Simulation summary

Task: estimate the r²SCAN result for Ca$_4$InBi (P4/mmm, #123).
Answer: reflectance (450 nm) 35 %, reflectance (550 nm) 39 %, reflectance (633 nm) 36 % and reflectance (650 nm) 36 %

Task: estimate the r²SCAN result for BaP2O6 (P21/c).
Answer: elastic constant (C44) 37.1 GPa, elastic constant (C55) 22.1 GPa, elastic constant (C66) 26.6 GPa, elastic constant (C15) -8.3 GPa, elastic constant (C25) 0.1 GPa and elastic constant (C35) 11.7 GPa

Q: What does r²SCAN+U give for Na$_6$PuO$_6$ (R$\bar{3}$, #148)?
A: The magnetisation is 0.13 T.

Task: estimate the r²SCAN result for ScCoCu (Imma, #74).
Answer: magnetisation 0.24 T and spin polarisation at Fermi level 9 %

Task: estimate the r²SCAN+rVV10 result for Cs$_3$AlS$_3$ (P2$_1$/c, #14).
Answer: nearest neighbours (Al–S) 2.23 Å and nearest neighbours (Cs–S) 3.33 Å

Task: estimate the r²SCAN+U result for CeTiO$_3$Cl (C2/m, #12).
Answer: distance to the next valence band of its spin 0.00 eV and distance to the valence top of the other spin 2.87 eV

Task: estimate the r²SCAN result for Rb2LiGdF6 (Fm-3m).
Answer: nearest neighbours (Li–F) 2.09 Å, nearest neighbours (Gd–F) 2.21 Å and nearest neighbours (Rb–F) 3.04 Å

Task: estimate the r²SCAN result for CoNi$_9$Zn$_2$ (P4/mmm, #123).
Answer: reflectance (450 nm) 63 %, reflectance (550 nm) 69 %, reflectance (633 nm) 69 % and reflectance (650 nm) 69 %

Q: What does r²SCAN give for CeMnAl2 (Cmcm)?
A: The reflectance (450 nm) is 49 %, the reflectance (550 nm) is 51 %, the reflectance (633 nm) is 52 % and the reflectance (650 nm) is 52 %.

Q: What does r²SCAN give for Ba3WO5I2 (Cmcm)?
A: The formation energy is -2.73 eV per atom.

Q: What does r²SCAN give for YMg5Pd (Cmcm)?
A: The elastic constant (C44) is 22.5 GPa, the elastic constant (C55) is 51.7 GPa and the elastic constant (C66) is 36.6 GPa.

Task: estimate the r²SCAN result for CaCu$_4$Zn (F$\bar{4}$3m, #216).
Answer: volume 14.6 Å³ per atom

Q: What does r²SCAN give for SrCa$_6$Ni$_2$ (Immm, #71)?
A: The states at the Fermi level is 0.78 per eV per atom.

Q: What does r²SCAN give for MnPt5Cu2 (I4/mmm)?
A: The electrons per atom (filled shells, Mn 3d) is 5.5, the band centre from the Fermi level (filled shells, Mn 3d) is -2.86 eV, the electrons per atom (filled shells, Pt 5d) is 9.0, the band centre from the Fermi level (filled shells, Pt 5d) is -3.34 eV, the electrons per atom (filled shells, Cu 3d) is 9.7 and the band centre from the Fermi level (filled shells, Cu 3d) is -2.43 eV.

Q: What does r²SCAN give for BaCu(CO$_3$)F$_2$ (Pbcm, #57)?
A: The Curie temperature is 4.6 K, the mean field temperature is 7.9 K, the Curie Weiss temperature is 7.9 K, the magnon bandwidth is 7.3 meV, the spin wave stiffness is 10 meV Å² and the exchange stiffness is 0.04 pJ/m.

Q: What does r²SCAN give for Sc₇RhCl₁₂ (R3̄, #148)?
A: The spin polarisation at Fermi level is 91 %.

Task: estimate the r²SCAN result for Sc$_4$PdAg (F$\bar{4}$3m, #216).
Answer: plasma frequency 1.49 eV, rms Fermi velocity 1.31 ×10⁵ m/s and resistivity times mean free path 33.5 ×10⁻¹⁶ Ω m²

Task: estimate the r²SCAN result for Ba$_2$RhO$_4$ (I4/mmm, #139).
Answer: mean field temperature 482 K, Curie Weiss temperature 482 K and magnon bandwidth 625 meV

Task: estimate the r²SCAN result for W$_3$MoAl (C2/m, #12).
Answer: nearest neighbours (W–Mo) 2.65 Å, nearest neighbours (W–W) 2.66 Å and nearest neighbours (Mo–Al) 2.76 Å

Task: estimate the HSE result for NiGa2Se4 (P-3m1).
Answer: calculated least direct gap 1.70 eV

Task: estimate the r²SCAN result for Sc$_2$NiGa$_8$ (P4/mmm, #123).
Answer: unscreened plasma energy of free electrons 5.48 eV, least unscreened plasma energy over polarisations 3.73 eV, lowest plasmon 14.76 eV, plasmonic quality −ε1/ε2 at 633 nm 0.00, sunlight absorbed by an opaque piece 35 % and daylight through a 10 nm film 13 %

Q: What does r²SCAN give for YCo$_4$Ga (P6/mmm, #191)?
A: The nearest neighbours (Co–Co) is 2.42 Å, the nearest neighbours (Co–Ga) is 2.52 Å and the nearest neighbours (Y–Co) is 2.75 Å.

Q: What does r²SCAN give for Fe$_4$Co$_3$ (R$\bar{3}$m, #166)?
A: The permittivity at 633 nm (ε1) is 0.28 and the permittivity at 633 nm (ε2) is 17.

Task: estimate the r²SCAN result for CrMn$_4$Co$_3$ (P4/mmm, #123).
Answer: magnetic moment 1.64 μB per atom

Q: What does r²SCAN+rVV10 give for FrKI$_2$ (R$\bar{3}$m, #166)?
A: The hole mass (in the ab plane) is 2.7 m_e and the hole mass (along c) is 2.5 m_e.

Task: estimate the r²SCAN result for Tl$_3$MnSb$_2$S$_6$ (P$\bar{1}$, #2).
Answer: calculated least direct gap 0.49 eV and calculated band gap with spin-orbit coupling 0.25 eV

Q: What does r²SCAN give for Sr6Pd2Pt (Pnnm)?
A: The nearest neighbours (Sr–Pt) is 2.98 Å and the nearest neighbours (Sr–Pd) is 3.03 Å.

Task: estimate the r²SCAN result for RhIrZnSn (F$\bar{4}$3m, #216).
Answer: wavelength (dip in reflectance) 660 nm and reflectance (dip in reflectance) 45 %

Task: estimate the r²SCAN result for CdScO(AsO$_4$) (C2/c, #15).
Answer: calculated least direct gap 2.73 eV

Q: What does r²SCAN give for BaCaMgIn (F$\bar{4}$3m, #216)?
A: The elastic constant (C11) is 36.2 GPa, the elastic constant (C12) is 21.0 GPa and the elastic constant (C44) is 25.7 GPa.

Task: estimate the r²SCAN+rVV10 result for epsilon-indium monoselenide.
Answer: gap slope with pressure -26.4 meV/GPa, calculated gap slope with log volume 0.67 eV, calculated least direct gap slope with log volume 0.67 eV and hydrostatic bulk modulus 25.4 GPa
Measurements on InSe (R3m) find a bulk modulus of 34.6 GPa (the Reuss average, a lower bound, from the elastic constants).

Q: What does r²SCAN give for Ca$_2$PtAuAl$_4$ (Amm2, #38)?
A: The states at Fermi level with spin-orbit coupling is 0.38 per eV per atom.